Simulation summary

According to vdW-DF2, an isolated sheet of HfSeTe (180°-twisted bilayer, Te-on-Hf stacking) has a calculated band gap of 0.3 eV.
According to DFT (PBEsol), tetragonal ZnFeCo2 (#123) has a formation energy per atom of 0.0 eV atom⁻¹.
At the PET-OMat-S (machine-learned potential) level, tetragonal PbSnSSe (#123) shows an atomic volume of 28 Å3/atom.
According to SevenNet-l3i5+D3(BJ) (machine-learned potential), an isolated sheet of SnO2 (stannic oxide) (bilayer, 0° twist, O over deeper-lying O) has a bilayer binding energy of 0.292 J m⁻².
According to PET-MAD-S 1.6 (machine-learned potential), monoclinic Mg2Zn2S2SeTe (#6) (1/1 SL) has a Θ_D (elastic) of 279.8 K.
At the PET-MAD-S 1.6 (machine-learned potential) level, monoclinic PdPtSi2 (#11) (3/3 SL) shows a formation energy per atom of -0.6 eV atom⁻¹.
At the DFT (PBEsol) level, an isolated sheet of InSe (indium(II) selenide) (180°-twisted bilayer, Se-on-In stacking) shows a VBM depth below vacuum of 5.5 eV.
According to DFT (PBE), hexagonal CsCaBr3 (caesium calcium bromide) (#194) has an atomic volume of 40 Å3/atom.
Measurements on Ag2F (P-3m1) find a volume of 14.56 Å³/atom (diffraction). At the DFT (PBEsol) level, silver subfluoride (Ag2F) shows an atomic volume of 14 Å3/atom.
According to BLYP+D3, orthorhombic MgZnSe2 (#26) (1/1 SL) has a directionally averaged hole effective mass (harmonic mean) of 0.411 m0.
According to DFT (PBEsol), monoclinic WMoP2SbAs (#8) (1/1 SL) has a calculated band gap of 0.0 eV.
At the SCAN level, orthorhombic ZrSnSe2S2 (#65) (3/3 SL) (remark: doubtful: it includes the strain energy of another functional's geometry) shows a formation energy per atom of -0.9 eV atom⁻¹.
At the DFT (PBE) level, orthorhombic IrCoSi2 (#26) shows a formation energy per atom of -0.6 eV atom⁻¹.
According to PET-OMat-S (machine-learned potential), MnFeNi2Ge2 (P-6m2) (2 + 2 superlattice) has a formation energy per atom of -0.2 eV atom⁻¹.
At the DFT-LDA level, tetragonal Zn4SSeTe2 (#99) (remark: doubtful: it includes the strain energy of another functional's geometry) shows a formation energy per atom of -0.3 eV atom⁻¹.
At the DFT (PBE) level, zinc-blende SiGe (#216) shows a VRH shear modulus G of 55.99 GPa, a Young's modulus (Voigt–Reuss–Hill average) of 134.1 GPa, a stiffness matrix element C11 of 130.3 GPa, a stiffness matrix element C12 of 45.70 GPa and a stiffness matrix element C44 of 67.55 GPa.